Computed values

| Crystal | Symmetry | Case | Functional | Result | experimental value |
|---|---|---|---|---|---|
| AlGeSe | R-3m | gap: own, wavelength: 589, thickness: 500 | r2SCAN | computed height of the onset of absorption above the band gap 0.58 eV; computed Kane energy of the transition across the least direct gap 1.59 eV; spread of the onset of absorption between polarisations 0.57 eV; absorption coefficient at 589 nm 1.57 per μm; limiting solar efficiency of a film 500 nm thick 20.2 % | - |
| B2S3 | P63/mcm | gap: HSE06, wavelength: 589, thickness: 500 | an independent-particle absorption spectrum (r2SCAN, shifted to HSE06's gap) | computed height of the onset of absorption above the band gap 0.33 eV; refractive index at 589 nm 2.57; birefringence at 589 nm 1.073 | - |
| Na2(BF4)(BH4) | P1 | gap: G0W0, wavelength: 157, thickness: 500 | an independent-particle absorption spectrum (r2SCAN, shifted to G0W0's gap) | computed height of the onset of absorption above the band gap 0.04 eV; refractive index at 157 nm 1.47; birefringence at 157 nm 0.028 | - |
| Ca3AsCl3 | Pm-3m | gap: G0W0, wavelength: 589, thickness: 500 | an independent-particle absorption spectrum (r2SCAN, shifted to G0W0's gap) | computed height of the onset of absorption above the band gap 0.00 eV; refractive index at 589 nm 1.97; birefringence at 589 nm 0.000 | - |
| KICl2 | R-3m | gap: HSE06, wavelength: 589, thickness: 500 | an independent-particle absorption spectrum (PBE, shifted to HSE06's gap) | computed height of the onset of absorption above the band gap 0.72 eV; absorption coefficient at 589 nm 0.00 per μm; limiting solar efficiency of a film 500 nm thick 1.4 % | - |
| RbBaLaTi3O9 | Cm | gap: HSE06, wavelength: 1550, thickness: 500 | an independent-particle absorption spectrum (r2SCAN, shifted to HSE06's gap) | computed height of the onset of absorption above the band gap 0.82 eV; refractive index at 1550 nm 2.23; birefringence at 1550 nm 0.053 | - |
| Mg2ZrS4 | Cmmm | gap: own, wavelength: 589, thickness: 500 | an independent-particle absorption spectrum (r2SCAN, shifted to LDA's gap) | computed height of the onset of absorption above the band gap 0.10 eV; spread of the onset of absorption between polarisations 1.29 eV; absorption coefficient at 589 nm 4.86 per μm; limiting solar efficiency of a film 500 nm thick 28.6 % | - |
| GaSn2Br5 | P-1 | gap: HSE06, wavelength: 589, thickness: 500 | an independent-particle absorption spectrum (r2SCAN, shifted to HSE06's gap) | computed height of the onset of absorption above the band gap 0.11 eV; refractive index at 589 nm 2.45; birefringence at 589 nm 0.090 | - |
| Cs2CdGe4 | Imm2 | gap: own, wavelength: 1550, thickness: 500 | r2SCAN+rVV10 | computed height of the onset of absorption above the band gap 0.51 eV; computed Kane energy of the transition across the least direct gap 0.00 eV; spread of the onset of absorption between polarisations 0.10 eV; absorption coefficient at 1550 nm 0.00 per μm; limiting solar efficiency of a film 500 nm thick 18.2 %; refractive index at 1550 nm 2.90 | - |
| delafossite CuGaO2 | - | gap: HSE06, wavelength: 589, thickness: 500 | an independent-particle absorption spectrum (r2SCAN, shifted to HSE06's gap) | computed height of the onset of absorption above the band gap 2.00 eV; spread of the onset of absorption between polarisations 0.05 eV; absorption coefficient at 589 nm 0.00 per μm; limiting solar efficiency of a film 500 nm thick 0.0 %; refractive index at 589 nm 2.21; birefringence at 589 nm 0.274 | - |
| MgTiCl6 | R3 | gap: G0W0, wavelength: 238, thickness: 500 | an independent-particle absorption spectrum (r2SCAN+rVV10, shifted to G0W0's gap) | computed height of the onset of absorption above the band gap 0.00 eV; refractive index at 238 nm 2.20; birefringence at 238 nm 0.740 | - |
| Al3AsSeS2 | Pm | gap: HSE06, wavelength: 589, thickness: 500 | an independent-particle absorption spectrum (r2SCAN, shifted to HSE06's gap) | computed height of the onset of absorption above the band gap 1.41 eV; refractive index at 589 nm 2.50; birefringence at 589 nm 0.096 | - |
| LiTaMoO6 | P31c | gap: G0W0, wavelength: 285, thickness: 500 | an independent-particle absorption spectrum (r2SCAN, shifted to G0W0's gap) | computed height of the onset of absorption above the band gap 0.05 eV; refractive index at 285 nm 3.28; birefringence at 285 nm 0.209 | - |
| GaTeCl | Pnnm | gap: own, wavelength: 589, thickness: 500 | r2SCAN+rVV10 | computed height of the onset of absorption above the band gap 0.19 eV; computed Kane energy of the transition across the least direct gap 6.39 eV; spread of the onset of absorption between polarisations 0.21 eV; absorption coefficient at 589 nm 0.00 per μm; limiting solar efficiency of a film 500 nm thick 7.8 %; refractive index at 589 nm 2.76 | - |
| Na2WO4 | C2/c | gap: HSE06, wavelength: 278, thickness: 500 | an independent-particle absorption spectrum (r2SCAN+rVV10, shifted to HSE06's gap) | computed height of the onset of absorption above the band gap 0.03 eV; refractive index at 278 nm 2.18; birefringence at 278 nm 0.153 | Na2WO4 (Fd-3m): refractive index = 1.679 (powder, at 589 nm, grain immersion) |
| Sr3Ca2SnS6 | P1 | gap: HSE06, wavelength: 589, thickness: 500 | an independent-particle absorption spectrum (r2SCAN, shifted to HSE06's gap) | computed height of the onset of absorption above the band gap 0.27 eV; refractive index at 589 nm 2.54; birefringence at 589 nm 0.259 | - |
| K3B6O10Cl | R3m | gap: HSE06, wavelength: 532, thickness: 500 | an independent-particle absorption spectrum (r2SCAN, shifted to HSE06's gap) | computed height of the onset of absorption above the band gap 0.09 eV; spread of the onset of absorption between polarisations 0.09 eV; absorption coefficient at 532 nm 0.00 per μm; limiting solar efficiency of a film 500 nm thick 0.0 %; refractive index at 532 nm 1.58; birefringence at 532 nm 0.041 | size of the birefringence = 0.0464 (single crystal, at 1064 nm, minimum deviation) |
| Ca2ZnH6 | Fm-3m | gap: own, wavelength: 589, thickness: 500 | an independent-particle absorption spectrum (r2SCAN, shifted to LDA's gap) | computed height of the onset of absorption above the band gap 0.85 eV; spread of the onset of absorption between polarisations 0.00 eV; absorption coefficient at 589 nm 7.09 per μm; limiting solar efficiency of a film 500 nm thick 3.2 % | - |
| Rb2KTaOS3 | Cm | gap: HSE06, wavelength: 1064, thickness: 500 | an independent-particle absorption spectrum (r2SCAN, shifted to HSE06's gap) | computed height of the onset of absorption above the band gap 0.01 eV; spread of the onset of absorption between polarisations 0.46 eV; absorption coefficient at 1064 nm 0.00 per μm; limiting solar efficiency of a film 500 nm thick 0.0 %; Abbe number 18.1 | - |
| AsTeI | P3m1 | gap: HSE06, wavelength: 589, thickness: 500 | an independent-particle absorption spectrum (r2SCAN+rVV10, shifted to HSE06's gap) | computed height of the onset of absorption above the band gap 0.12 eV; spread of the onset of absorption between polarisations 0.00 eV; absorption coefficient at 589 nm 30.71 per μm; limiting solar efficiency of a film 500 nm thick 28.3 %; refractive index at 589 nm 4.95; birefringence at 589 nm 0.779 | - |
| Al3AsS3 | Pmm2 | gap: HSE06, wavelength: 589, thickness: 500 | an independent-particle absorption spectrum (r2SCAN, shifted to HSE06's gap) | computed height of the onset of absorption above the band gap 1.00 eV; refractive index at 589 nm 2.39; birefringence at 589 nm 0.017 | - |
| NbSeCl | R3m | gap: own, wavelength: 589, thickness: 500 | r2SCAN | computed height of the onset of absorption above the band gap 0.28 eV; computed Kane energy of the transition across the least direct gap 0.66 eV; spread of the onset of absorption between polarisations 0.14 eV; absorption coefficient at 589 nm 29.41 per μm; limiting solar efficiency of a film 500 nm thick 24.5 %; refractive index at 589 nm 4.02 | - |
| CsAsO2 | Cc | gap: HSE06, wavelength: 589, thickness: 500 | an independent-particle absorption spectrum (r2SCAN+rVV10, shifted to HSE06's gap) | computed height of the onset of absorption above the band gap 0.09 eV; spread of the onset of absorption between polarisations 0.31 eV; absorption coefficient at 589 nm 0.00 per μm; limiting solar efficiency of a film 500 nm thick 0.0 %; refractive index at 589 nm 1.85; birefringence at 589 nm 0.074 | - |
| Zn3Al4Zr3N10 | R3m | gap: HSE06, wavelength: 589, thickness: 500 | an independent-particle absorption spectrum (r2SCAN, shifted to HSE06's gap) | computed height of the onset of absorption above the band gap 1.02 eV; birefringence at 589 nm 0.093 | - |